{"formula": "cubic Ni2MnSb", "sg": "Pm-3m, #221", "case": "(001) plane strained biaxially by -1.2%", "xc": "GGA-PBEsol", "density [g/cm³]": 8.888, "mean distance to the nearest neighbour [Å]": 2.520, "shortest distance from Ni to its first shell of neighbours [Å]": 2.422, "longest distance from Ni to its first shell of neighbours [Å]": 2.840, "strain normal to the (001) plane [%]": 1.883}
{"formula": "tetragonal UCuP2", "sg": "I4/mmm, #139", "xc": "r²SCAN", "density of states within about 0.2 eV of the Fermi level [states/eV per atom]": 0.645, "spin polarisation near the Fermi level [%]": 64.50, "largest spin moment on one atom [μB]": 2.006}
{"formula": "hexagonal TiNiGe", "sg": "P-6m2, #187", "case": "in the unit cell of TiIrGe", "xc": "r²SCAN", "bulk modulus [GPa]": 106}
{"formula": "tetragonal Zr2Ni2GeSb", "sg": "I-42d, #122", "xc": "MACE-MPA-0 (machine-learned potential)", "energy of formation [eV/atom]": -0.75}
{"formula": "fergusonite LaNbO4", "sg": "C2/c", "xc": "GGA-PBEsol", "calculated smallest direct gap [eV]": 3.810, "experiment": "band gap = 4.35 eV (monoclinic fergusonite, powder, UV-vis diffuse reflectance)"}
{"formula": "orthorhombic antiperovskite Sr3SiO", "case": "+6.75% shear, axes [010] and [001]", "xc": "HSE06", "calculated band gap [eV]": 0.84, "experiment": "Sr3SiO (Pnma): optical gap = 0.84 eV (from a Tauc plot for a direct gap, at room temperature, by diffuse reflectance, on a pressed powder)"}
{"formula": "tetragonal Ni6IrPt", "sg": "P4/mmm, #123", "case": "in the unit cell of Rh6IrPt", "xc": "LDA", "net moment [μB/atom]": 0.70}
{"formula": "cubic TaMo2", "sg": "Fd-3m, #227", "xc": "HSE06", "density of states within about 0.2 eV of the Fermi level [states/eV per atom]": 0.620}
{"formula": "Ta2Nb2GeP7", "sg": "P1", "xc": "PET-OMat-S (machine-learned potential)", "volume [Å³/atom]": 16.5}
{"formula": "orthorhombic C4H10N2O4", "sg": "P212121, #19", "case": "(001) plane strained biaxially by -0.5%", "xc": "rVV10", "hole mass (harmonic mean over directions) [m_e]": 4.720, "energy relative to the unstrained cell [meV/atom]": 0.062, "mean in-plane stress, positive in tension [GPa]": -0.241}
{"formula": "BaCa3S4", "sg": "Cmmm", "case": "P-1 order", "xc": "HSE06", "volume [Å³/atom]": 25.6}
{"formula": "rhombohedral NdMgPO", "sg": "R-3m, #166", "xc": "MACE-MPA-0 (machine-learned potential)", "volume [Å³/atom]": 18.8}
{"formula": "BaHgAsF", "sg": "P4/nmm", "case": "at 4.5 GPa", "xc": "HSE06", "calculated band gap [eV]": 0.26}
{"formula": "Ag5Au2", "sg": "I4/mmm", "case": "+2% biaxial strain in the (100) plane, other dimensions held", "xc": "LDA", "remark": "doubtful: the k-mesh, or the interpolation on it, may be too coarse", "density of states within about 0.2 eV of the Fermi level [states/eV per atom]": 0.241}
{"formula": "monoclinic BaTeCl6", "sg": "C2, #5", "xc": "GGA-PBEsol", "hole mass (harmonic mean over directions) [m_e]": 0.567}
{"formula": "monoclinic Ca3MgZn2N2P2", "sg": "Pm, #6", "xc": "GGA-PBEsol", "energy of formation [eV/atom]": -0.82}